HSE06 run on AuNi2PdSn2 (Cmmm, #65) finished: density of states within about 0.4 eV of the Fermi energy = 0.335 states/eV per atom
HSE06 run on Mg3SSeTe (Cm, #8) finished: calculated smallest valence-to-conduction band gap at the same k-point = 2.947 eV, reciprocal of the direction-averaged inverse hole effective mass = 0.661 m_e
r2SCAN+rVV10 run on Al2AsIn4PSb4 (C2, #5), external pressure of 3 GPa finished: calculated smallest valence-to-conduction band gap at the same k-point = 0.618 eV
r2SCAN run on In2N5Sc2Y (Cm, #8) finished: conduction-band effective mass = 0.48 m_e
PBEsol run on Ge4Ta3V4W (I4mm, #107) finished: calculated E_gap = 0.00 eV
PET-OMAD-S (machine-learned potential) run on Ga3P2Sb (Cm, #8) finished: E_form = -0.25 eV/atom
DD-RSH-CAM run on SrZnO2 (strontium zincate) (R-3m, #166), external pressure of 6 GPa finished: calculated E_gap = 5.65 eV; vs lab value: SrZnO2 (Pnma): band gap 3.95 eV (nanostructure, optical absorption edge)
Stillinger-Weber (force field) run on ordered Zn0.25Hg0.75S0.5Te0.5 (R3m, #160) (remark: without LO-TO splitting) finished: highest phonon wavenumber at q = 0 (without LO–TO splitting) = 336 cm⁻¹